{"compound": "TiMnAs", "space_group": "P-62m, No. 189", "system": "spins parallel", "method": "DFT (PBEsol)", "average volume per atom [Å3/atom]": 13.4}
{"compound": "Mn5Os", "space_group": "Amm2, No. 38", "method": "DFT (r2SCAN)", "theoretical density [g/cm^3]": 11.58, "mean distance to the closest neighbouring atom [Å]": 2.439, "a [Å]": 4.029, "lattice parameter b [Å]": 2.553, "cell parameter along the c axis [Å]": 12.97, "mean bond length between the Os site and its 12 nearest neighbours [Å]": 2.539}
{"compound": "SmIrAl6", "space_group": "P4/mmm, No. 123", "method": "SevenNet-0 (machine-learned potential)", "remark": "not the ground state", "average volume per atom [Å3/atom]": 19.1}
{"compound": "TiVCu", "space_group": "Cmmm, No. 65", "method": "PET-OMat-S (machine-learned potential)", "average volume per atom [Å3/atom]": 14.0}
{"compound": "Sr2CoNbO6", "space_group": "Fm-3m, No. 225", "method": "PET-MAD-S 1.6 (machine-learned potential)", "bulk modulus K [GPa]": 178}
{"compound": "Nb6V5Ni", "space_group": "Immm", "method": "DFT (r2SCAN)", "theoretical electronic band gap [eV]": 0.00}
{"compound": "La2PdCdSb2O2", "space_group": "P-4m2, No. 115", "system": "on the lattice of La2PdZnSb2O2", "method": "BLYP", "electronic density of states near the Fermi level (within about 0.2 eV) [states/eV per atom]": 0.321}
{"compound": "InGeP", "space_group": "P3m1", "system": "+1.5% biaxial strain in the (0001) plane, other dimensions held", "method": "DFT (PBEsol)", "strain energy [meV per atom]": 4.833, "mean in-plane stress (negative in compression) [GPa]": 2.181}
{"compound": "C14H12O8S4", "space_group": "P-1, No. 2", "system": "-1% uniaxial strain along [001]", "method": "rVV10", "remark": "doubtful", "conduction-band effective mass [m₀]": 3.13}
{"compound": "Sr2Au2PAs", "space_group": "P-6m2, No. 187", "method": "DFT (PBEsol)", "bulk modulus K [GPa]": 68}
{"compound": "ZrSeHBr", "space_group": "R3m, No. 160", "method": "rev-vdW-DF2", "bulk modulus K [GPa]": 42}
{"compound": "MgZn3Te4", "space_group": "P-43m", "method": "hybrid DFT (HSE06)", "theoretical direct band gap [eV]": 2.299, "experimental value": "MgZn3Te4 (alloy, F-43m): band gap = 2.4 eV (UV-vis-NIR transmittance)"}
{"compound": "YCu2Sn2", "space_group": "P4/nmm, No. 129", "system": "+2% biaxial strain in the (001) plane", "method": "DFT (PBEsol)", "average volume per atom [Å3/atom]": 20.1}
{"compound": "Zr4Hg", "space_group": "C2/m, No. 12", "method": "PET-OMat-S (machine-learned potential)", "softest optical mode frequency at q = 0 (negative if unstable) [cm⁻¹]": 77.86}
{"compound": "SrAu2B2", "space_group": "Fddd, No. 70", "method": "DFT (r2SCAN)", "average volume per atom [Å3/atom]": 17.3}
{"compound": "TaIrNi2", "space_group": "P4/mmm", "method": "hybrid DFT (HSE06)", "electronic density of states near the Fermi level (within about 0.2 eV) [states/eV per atom]": 0.238, "average Fermi velocity [10⁵ m/s]": 3.481, "VRH shear modulus G [GPa]": 132.1, "VRH Young's modulus [GPa]": 341.6, "stiffness matrix element C11 [GPa]": 422.3, "stiffness matrix element C12 [GPa]": 245.4}